DFT results

Q: What does DFT (r2SCAN) give for the neutral yttrium vacancy (9-fold site) in Y5InAl2 in #69 (32-atom cell, chemical potentials of the pure elements)?
A: The energy of formation is 2.53 eV.

Q: What does r2SCAN+D3(BJ) give for a two-dimensional structure of ZrTeS4 in #12 (2-layer)?
A: The hole conductivity effective mass (directional harmonic mean) is 0.268 mₑ.

Task: estimate the hybrid DFT (HSE06) result for beryllium substituting for bismuth in bismuth oxyselenide in #139 (1 of 10 replaced) (remark: doubtful).
Answer: total magnetization of the cell 0.000 μ_B and maximum local spin moment 0.000 μ_B

Task: estimate the DFT (r2SCAN) result for neutral hydrogen in an interstitial position in Sr2Rh4CuSb3 in #115 (30-atom cell, chemical potentials of the pure elements).
Answer: energy of formation -0.19 eV

Q: What does DFT-PBEsol give for gadolinium substituting for hafnium in t-hafnia (1 of 8 replaced)?
A: The total magnetization of the cell is 6 μ_B and the maximum local spin moment is 6.680 μ_B.

Q: What does r2SCAN+D3(BJ) give for strontium dithionate in #146 (remark: doubtful: two programs disagree under rVV10)?
A: The electron band mass is 0.92 mₑ.

Task: estimate the r2SCAN+rVV10 result for ilmenite-type sodium manganese trichloride.
Answer: cell volume per atom 22.7 Å3/atom
As measured, NaMnCl3 (R-3) has a volume of 23.36 Å³/atom (diffraction).

Q: What does DFT (r2SCAN) give for the neutral iridium vacancy in BaIr in #166 (simulation box of 28 atoms)?
A: The mean outward relaxation of the nearest neighbours around the defect is 0.310 angstrom and the largest displacement of a host atom is 0.311 angstrom.

Q: What does DFT (r2SCAN) give for Hf5N4 in #87?
A: The cell volume per atom is 12.8 Å3/atom.

Q: What does hybrid DFT (HSE06) give for the (010) Pd2Cu3Ga8 surface in #65 (18.4 Å thick film) (remark: doubtful)?
A: The vacuum work function is 4.38 eV.

Q: What does rSCAN give for rock-salt aluminum phosphide (remark: doubtful)?
A: The electronic density of states near the Fermi level (within about 0.4 eV) is 0.302 states/eV per atom.

Task: estimate the AM05 result for boron substituting for aluminum in Zr5AlSn3 in #193 (1 of 4 replaced) (remark: doubtful: it includes the strain energy of another functional's geometry).
Answer: ΔE_sub -0.27 eV

Task: estimate the hybrid DFT (HSE06) result for PtNiO2 in #166 (remark: not the ground state).
Answer: net magnetization 0.23 μB/atom

Q: What does r2SCAN+SOC give for the (110) TaPd surface in #123 (7.9 Å thick film)?
A: The theoretical bandgap is 0.00 eV.

Task: estimate the DFT (LDA) result for sulfur substituting for nitrogen (next to 6 Nb) in HfTa2Nb3N6 in #187 (1 of 24 replaced) (remark: doubtful: it includes the strain energy of another functional's geometry).
Answer: ΔE_sub 3.56 eV

Task: estimate the DFT (r2SCAN) result for the (11-20) Y2NiZnO6 surface in #148 (10.9 Å thick film).
Answer: VBM depth below vacuum 6.56 eV

Task: estimate the DFT-PBEsol result for MgTaRh2 in #123.
Answer: bulk modulus B 136 GPa

Task: estimate the DFT (r2SCAN) result for the (010) InGa3AsSb3 surface in #8 (13.8 Å thick film).
Answer: vacuum work function 4.34 eV

Q: What does DFT (r2SCAN) give for a neutral indium-on-thallium antisite in TlInSb4 in #191 (simulation box of 36 atoms)?
A: The mean outward relaxation of the nearest neighbours around the defect is -0.025 angstrom and the largest displacement of a host atom is 0.055 angstrom.

Q: What does DFT (r2SCAN) give for the (001) ZrPdIn2 surface in #63 (3.5 Å thick film)?
A: The electronic density of states near the Fermi level (within about 0.2 eV) is 1.504 states/eV per atom.

Q: What does hybrid DFT (HSE06) give for the (010) Ni3AgSn2Sb surface in #8 (6.2 Å thick film)?
A: The theoretical bandgap is 0.00 eV.

Task: estimate the SevenNet-l3i5 (machine-learned potential) result for nickel substituting for rhodium in RhCoCuAl3 in #5 (1 of 4 replaced).
Answer: ΔE_sub 0.93 eV

Task: estimate the hybrid DFT (HSE06) result for the (100) Mg2Ru2P surface in #127 (12.0 Å thick film).
Answer: vacuum work function 3.35 eV

Task: estimate the hybrid DFT (HSE06) result for the (110) surface of La2YNi in P4mm (4.9 Å film) (remark: doubtful: it includes the strain energy of another functional's geometry).
Answer: surface energy γ 0.66 J/m²